DFT results

| Compound | Symmetry | Case | expt. | Theory | Remark | Result |
|---|---|---|---|---|---|---|
| monoclinic Ni3 Pt7 | C2/m, monoclinic | treated as non-magnetic | - | DFT (PBEsol) | - | DOS near EF (about ±0.4 eV) 1.723 states/eV per atom; total energy relative to the FM-initialised calculation 21.73 meV per Ni atom |
| tetragonal Hf3 O8 Zr1 | P-4m2, tetragonal | -1% biaxial strain parallel to (001) | - | DFT (PBEsol) | doubtful | reciprocal of the direction-averaged inverse hole effective mass 1.193 m_e |
| orthorhombic nickel diselenide | Pbca, orthorhombic | - | - | r2SCAN+rVV10 | - | DOS near EF (about ±0.4 eV) 0.646 states/eV per atom; total energy with respect to the pyrite-type structure 0.960 meV per atom |
| AgAuAl | Cmcm | - | - | EAM (force field) | doubtful: it relaxed to a cell whose proportions differ from the given one's by over 8% | energy relative to the ordered Fmm2 structure -8.851 meV per atom |
| rhombohedral GST-124 | R-3m, rhombohedral | +1.5% biaxial strain parallel to (0001) | - | PET-OMat-S (machine-learned potential) | - | strain energy 1.484 meV per atom; mean biaxial stress (tension positive) 0.579 GPa |
| Pu3Cd | P4mm | - | - | rMS-RPBEl | - | DOS near EF (about ±0.4 eV) 2.478 states/eV per atom; maximum site-projected spin moment 4.365 μB |
| orthorhombic boron monosulfide | Fmm2, orthorhombic | - | - | HSEsol | - | reflectivity R(λ = 589 nm) 17.93 %; refractive index at a wavelength of 589 nm 2.469; extinction coefficient κ (λ = 589 nm) 0.000; refractive index at a wavelength of 193 nm 4.050; extinction coefficient κ (λ = 193 nm) 0.641 |
| NaBiS2 | Cm | - | - | PET-OMAD-S (machine-learned potential) | - | K0 35 GPa |
| orthorhombic Ag1 Al2 Li1 Se8 Sn2 | Imm2, orthorhombic | +1.5% [001] uniaxial strain | - | HSE12s | - | strong-absorption onset (α = 10 μm⁻¹) 2.813 eV; reflectivity R(λ = 589 nm) 24.15 %; refractive index at a wavelength of 589 nm 2.874; extinction coefficient κ (λ = 589 nm) 0.386; refractive index at a wavelength of 193 nm 2.272; extinction coefficient κ (λ = 193 nm) 2.390 |
| hexagonal B4 Ga1 Mg1 | P6/mmm, hexagonal | - | - | mBEEF | - | mean atomic volume 9 A^3/atom |
| FeSi-type RuSi | P213 | +2.4% uniaxial strain along [110], other dimensions held | unstrained RuSi (P213): band gap 0.31 eV (activated resistivity) | HSE06 hybrid DFT | - | computed Eg (direct) 0.844 eV; strain energy 9.536 meV per atom; axial stress under uniaxial loading (tensile positive) 9.627 GPa |
| tetragonal Fe1 Ni1 Pt6 | P4/mmm, tetragonal | +2% biaxial (001) strain at constant perpendicular cell length | - | PBEsol+DMFT | - | highest long-lived on-site d-electron moment in the paramagnetic (PM) phase 2.971 μB; largest instantaneous d-shell magnetic moment 3.108 μB |
| CoCu3C6N6 | P-31m | on the lattice of CoAg3C6N6 | - | r2SCAN meta-GGA | - | average nearest-neighbor distance 1.354 angstrom; average of the 2 shortest interatomic distances from the Cu site 1.882 angstrom |
| trigonal Al2 Mg1 O6 Sn1 | P-3m1, trigonal | 4.5 GPa | - | r2SCANh | - | computed Eg (direct) 1.577 eV; optical transition energy (median) 12.26 eV |
| triclinic Cu2 Mg1 S1 Se3 Si1 | P1, triclinic | P1 ordering, 50% unlike pairs | - | SevenNet-l3i5 (machine-learned potential) | - | formation energy -0.6 eV/atom |
| triclinic C6H12N2S4 | P-1, triclinic | - | - | r2SCAN+D3(BJ) | - | mean atomic volume 10 A^3/atom |
| orthorhombic C1 Ge5 Si4 | Imm2, orthorhombic | 10 GPa | - | r2SCAN meta-GGA | - | maximum first-shell bond length around germanium 2.337 angstrom; (V − V0)/V0 -8.418 % |
| cubic Ru1 Y1 | Pm-3m, cubic | - | - | r2SCAN+D3(BJ)-ATM | - | DOS near EF (about ±0.2 eV) 0.660 states/eV per atom; mean Fermi speed 7.030 10⁵ m/s |
| cubic Ga4 Mn1 | Im-3m, cubic | +1% biaxial strain parallel to (110) | unstrained Ga4 Mn1 (Im-3m): band gap 0 eV (a metal, no gap) | DFT-LDA | not the ground state | computed energy gap 0.0 eV |
| hexagonal O1 Sc2 Zr1 | P63/mmc, hexagonal | - | - | HSE06 hybrid DFT | - | DOS near EF (about ±0.2 eV) 0.582 states/eV per atom |
| tetragonal Li2 Mg1 Si1 Te4 | I-42m, tetragonal | - | - | r2SCAN meta-GGA | - | mean atomic volume 30 A^3/atom |
| tetragonal Ba2 H2 S1 | I4/mmm, tetragonal | - | - | PET-MAD-S 1.6 (machine-learned potential) | - | lowest zone-centre optic mode frequency (negative when imaginary) 77.49 1/cm |
| trigonal Pt3 S5 Se5 Zr2 | P3m1, trigonal | - | - | r2SCAN+D3(BJ) | - | formation energy -1.0 eV/atom |
| C3S8 | P-1 | - | a = 4.42, b = 9.136, c = 11.762 Å (X-ray diffraction, on the paper's own axes) | r2SCAN+D3(BJ) | - | unit-cell parameter a 4.342 angstrom; b-axis length 9.111 angstrom; unit cell dimension c 11.74 angstrom; mass per unit volume 2.154 g/cc; average nearest-neighbor distance 1.744 angstrom; shortest center-to-vertex distance in the C coordination polyhedron 1.366 angstrom |
| orthorhombic iron monoboride | Cmcm, orthorhombic | +0.5% [010] uniaxial strain | unstrained FeB (Pnma): ordered moment 1.1 μB (for Fe, 4 K, magnetisation), magnetic anisotropy constant 0.4 MJ/m³ (an effective constant for the orthorhombic crystal, at room temperature) | DFT-LDA | - | DOS near EF (about ±0.2 eV) 0.849 states/eV per atom; mean Fermi speed 2.360 10⁵ m/s; spin polarization near EF -58.09 %; maximum site-projected spin moment 1.118 μB; magnetocrystalline anisotropy energy (MAE, easy axis positive) 0.023 meV per atom; Ku 0.470 MJ/m³ |
| AgCuZnSnSe4 | P1 | - | - | PET-OMat-S (machine-learned potential) | - | K0 51 GPa |
| orthorhombic Co7 Ni5 | Pmm2, orthorhombic | +1% [001] uniaxial strain | - | HSE06 hybrid DFT | doubtful: the cell isn't fully relaxed | DOS near EF (about ±0.4 eV) 0.316 states/eV per atom; spin polarization near EF -29.46 %; maximum site-projected spin moment 2.261 μB; strain energy -23.15 meV per atom; axial stress under uniaxial loading (tensile positive) -0.554 GPa |
| Sr2HfVO6 | P-1 | - | - | PBE+U | - | maximum site-projected spin moment 0.980 μB |
| triclinic Ag2 Al1 Ga1 Se6 Zn2 | P1, triclinic | - | - | HSE06 hybrid DFT | - | mean atomic volume 24 A^3/atom |
| tetragonal Cs1 Na1 O4 Os1 | I-4, tetragonal | - | - | GLLB-SC | - | computed energy gap 2.2 eV |
| CdAlSbS | R3m | - | - | DFT (PBEsol) | - | formation energy -0.4 eV/atom |
| trigonal As2 La1 Na3 | P-3m1, trigonal | - | - | PET-MAD-S 1.6 (machine-learned potential) | - | formation energy -0.9 eV/atom |